DFT results

Crystal; Symmetry; System; Theory; Remark; Volume [Å³ per atom]; experiment
Ga2AlP3; P3m1, #156; +2% biaxial strain in the (0001) plane; PBEsol+D3(BJ); -; 20.7; -
VSb4; C2/c, #15; -; HISS; doubtful: it relaxed to a cell whose proportions differ from the given one's by over 8%; 29.3; -
Zr4C2SbP; P-6m2, #187; -; PET-OMat-S (machine-learned potential); -; 16.9; -
W2Te3Se; Cm; -; r2SCAN+rVV10; -; 24.5; -
PdSn2; Fm-3m, #225; -; LDA; -; 21.8; PdSn2 (I41/acd): volume = 21.37 Å³/atom (diffraction)
CrPd2Ni3P3; Amm2, #38; -; HSE06; -; 12.1; -
HgO; P3221, #154; +2.4% uniaxial strain along [0001]; HSE06+D3; -; 17.5; unstrained HgO (Imm2): volume = 16.13 Å³/atom (diffraction)
PtIr2Si4; R-3m, #166; at 3 GPa; rev-vdW-DF2; -; 15.5; -
Ti6Ga2P; P-62m, #189; -; PBEsol; -; 15.5; -
B2 VRu; -; +4.5% uniaxial strain along [111]; LAK; -; 14.1; unstrained VRu (Pm-3m): volume = 13.50 Å³/atom (diffraction)
hcp Zn; -; started as hcp; HSE06; -; 15.1; volume = 15.21 Å³/atom (diffraction)
rutile TiO2; P42/mnm; -; vdW-DF-cx; -; 10.4; volume = 10.41 Å³/atom (diffraction)
Mg3Pt2CuGa3; P-62m, #189; -; r2SCAN+SOC; -; 16.3; -
BaSr2O3; Immm, #71; -; rigid-ion Morse (force field); -; 18.3; -
orthorhombic Bi2SiO5; Cmc21, #36; -2% uniaxial strain along [100]; PBEsol; -; 13.7; -
Zn4AlGa3P4O4; P1, #1; -; r²SCAN; -; 15.6; -
HfZrHgIn; I4/mmm; at 15 GPa; rMS-RPBEl; -; 19.0; -
Rb2Ag2SeTe; P-6m2, #187; -; vdW-DF3-opt2; -; 31.6; -
CaLaAsSe; R3m, #160; -; PBEsol; -; 27.3; -
ZrNiCuAl; F-43m, #216; +0.75% biaxial strain in the (001) plane; MS-PBEl; -; 14.6; -
HfO2; Pca21, #29; -; vdW-DF; -; 11.7; HfO2 (P21/c): volume = 11.53 Å³/atom (diffraction)
LiMoOsAl; F-43m; -2.4% biaxial strain in the (001) plane; PBEsol; -; 13.3; -
Sc2S2Te; Immm, #71; -; PBEsol; -; 24.1; -
AgNi2VS4; P-42m, #111; -1.2% uniaxial strain along [110]; r2SCAN+rVV10; -; 20.1; -
InGaAl2P4; Cm; -; MACE-MPA-0 (machine-learned potential); -; 22.2; -
TiAgAl5; P4/mmm, #123; -; SevenNet-0 (machine-learned potential); -; 16.9; -
ScAl2N3; P-6m2, #187; -0.75% uniaxial strain along [1-100]; r²SCAN; -; 11.1; -
Ti3Co2Cu; P4/mmm, #123; -1.5% biaxial strain in the (001) plane; PET-OMat-S (machine-learned potential); -; 13.5; -
SrZnSb; P63/mmc, #194; -; BEEF-vdW; -; 29.1; -
LuInC3N6; R3, #146; -; r2SCAN+SOC; -; 14.6; -
TiHfNbIr; F-43m, #216; -; r²SCAN; -; 16.8; -
KMgZnBO3Br2; R3, #146; -; SevenNet-l3i5 (machine-learned potential); -; 23.8; -